Within DFT (PBEsol), the Cr$_{Mn}$ defect in scandium manganese oxide Sc$_2$Mn$_2$O$_7$ (Fd$\bar{3}$m) (1 in 8) is found to have a total spin moment per cell of 23 Bohr magnetons and a maximum local spin moment of 2.554 Bohr magnetons.

Within DFT (LDA), Al3InSe4 (Cm) (remark: doubtful: it includes the strain energy of another functional's geometry) is found to have an enthalpy of mixing ΔH$_{mix}$ from the R3m end members InSe and AlSe of 1.213 meV atom⁻¹.

the cesium nickel bromide Cs$_2$NiBr$_5$ (I4mm) was studied in DFT (PBEsol), where its single-crystal elastic constant C44 equals 7.32 GPa, its maximum local spin moment equals 0.644 Bohr magnetons, its ν (Hill average) equals 0.287, its speed of sound (longitudinal, polycrystalline) equals 2.082 km/s, its transverse sound velocity v$_t$ of the polycrystalline aggregate equals 1.139 km/s and its Debye temperature (elastic) equals 115.0 K.

The V$_{Ge}^{×}$ defect (site 4 of 7) in tin germanide SnGe$_{11}$ (R3) (48-atom cell, Sn-rich) was studied in r2SCAN+SOC (remark: doubtful: it includes the strain energy of another functional's geometry), where its ΔE$_f$ equals 2.57 eV.

Experimentally, La4Ni3O8 (I4/mmm) has a = 3.963, c = 26.037 Å (15 K, neutron powder diffraction). Within DFT (r2SCAN), trilayer nickelate La$_4$Ni$_3$O$_8$ is found to have a lattice parameter along the a axis of 3.950 Å and a lattice parameter c of 26.23 Å.

The V$_{H}^{×}$ defect in a sheet of H2 Li1 N1 (48-atom cell) was studied in DFT (r2SCAN), where its ionization potential (IP) equals 4.58 eV.

The O$_{B}$ defect in aluminum boride AlB$_2$ (P6/mmm) (1 in 36) was studied in hybrid DFT (HSE06) (remark: doubtful), where its substitutional energy equals 0.07 eV.

intermetallic LiBaBi (P4/nmm) was studied in PET-OMAD-S (machine-learned potential), where its single-crystal elastic constant C44 equals 13.31 GPa, its ν (Hill average) equals 0.210, its speed of sound (longitudinal, polycrystalline) equals 2.776 km/s, its transverse sound velocity v$_t$ of the polycrystalline aggregate equals 1.681 km/s and its Debye temperature (elastic) equals 174.9 K.